DFT results

crystal & symmetry & system & functional & remark & result & measured \\
\hline
In7Sn2 & P-31m, trigonal & - & PBEsol & - & volume 25.8 Å³/atom & - \\
ZrTi3Te8 & R-3m, rhombohedral & ε_[1-100] = -0.5%, uniaxial & rVV10 & doubtful & density of states within about 0.4 eV of the Fermi level 0.516 states/eV per atom & - \\
Gd3ScO & Pm-3m, cubic & -2.4% biaxial strain parallel to (001) & PBEsol & not the ground state & lowest optical phonon at the zone centre (negative if imaginary) 97.12 cm⁻¹ & - \\
NiSnGe & F-43m, cubic & - & PET-OMat-S (machine-learned potential) & - & shear modulus (Hill average) 15.62 GPa; Young's modulus (Hill average) 44.35 GPa; elastic constant C11 136.8 GPa; elastic constant C12 69.03 GPa; elastic constant C44 8.76 GPa; Poisson's ratio (Hill average) 0.419 & - \\
ZnTe & P63mc, hexagonal & at a pressure of 1 GPa & CHGNet 0.3.0+D3(BJ) (machine-learned potential) & without LO-TO splitting & highest zone-center phonon frequency 178 cm-1 & ZnTe (zinc blende, F-43m) at ambient pressure: highest zone-centre phonon = 177 cm⁻¹ (single crystal, 300 K, off-resonance Raman) \\
CuGaTeSe & Cc, monoclinic & - & r²SCAN & - & bulk modulus 61 GPa & - \\
AlBAsSb & Pmm2 & - & r²SCAN & - & longest distance from As to its first shell of neighbours 2.430 Å & - \\
Cu3AuSn4Sb4 & P-43m, cubic & - & HSE06 & doubtful & highest zone-centre vibration of the computed cell 128.1 cm⁻¹ & - \\
CaAgO2 & P4/mmm, tetragonal & - & PBEsol & - & lowest optical phonon at the zone centre (negative if imaginary) -63.95 cm⁻¹ & - \\
Pb6CdSTe6 & R3m, rhombohedral & - & HSE06 & - & formation energy -0.46 eV/atom & - \\
VMoGe4 & C2/m & - & PET-OMAD-S (machine-learned potential) & without LO-TO splitting & highest zone-center phonon frequency 272 cm-1 & - \\
Nb2CSi & Pmm2 & - & PET-MAD-S 1.6 (machine-learned potential) & without LO-TO splitting & highest zone-center phonon frequency 565 cm-1 & - \\